Simulation summary

* Nb1 O6 Rb2 Ta1 (Fm-3m): DFT (LDA) calculated direct band gap 1.619 eV
* wurtzite MgO (P63mc), +1.6% uniaxial strain along [11-20], other dimensions held: DFT (LDA) calculated direct band gap 3.113 eV; vs measured: unstrained MgO (rock salt, Fm-3m): band gap = 7.7 eV
* As3 Ga4 P1 (P3m1), under an applied pressure of 4.5 GPa: GW (G0W0@PBE) calculated direct band gap 1.387 eV; vs measured: As3 Ga4 P1 (alloy, F-43m): band gap = 1.72 eV (film, photoluminescence)
* Cd3 Se2 Te1 (Cmc21), (010)-plane biaxial strain: -2%: DFT (r2SCAN) calculated direct band gap 0.716 eV
* Ag1 As1 Ca1 (P-62m), (0001)-plane biaxial strain: +1.6%: HSEsol calculated direct band gap 0.233 eV
* Ga3 Rb1 (I-4m2), (100)-plane biaxial strain: +1.2%: HSE06@PBE (remark: doubtful: the step to a band edge, which was taken from another method's bands, may not hold here) calculated direct band gap 0.484 eV
* O2 Ti1 (P42/nmc): GW (G0W0@LDA) calculated direct band gap 3.956 eV; vs measured: O2 Ti1 (anatase, I41/amd): smallest direct gap = 3.5 eV
* Mg1 Se4 Zn3 (P3m1), +4.5% biaxial (0001) strain at constant perpendicular cell length: DFT-PBE calculated direct band gap 0.985 eV
* AgH2AlCO5 (Imma): HSE06@PBE calculated direct band gap 4.667 eV
* S (P3121): GW (G0W0@PBEsol) calculated direct band gap 3.302 eV
* Al3 Ga1 In2 N6 (Cm): PBE+D3(BJ) calculated direct band gap 1.632 eV
* Ge2 S1 Se1, freestanding sheet, both in-plane lattice constants changed by +2%: PBE+SOC calculated direct band gap 1.569 eV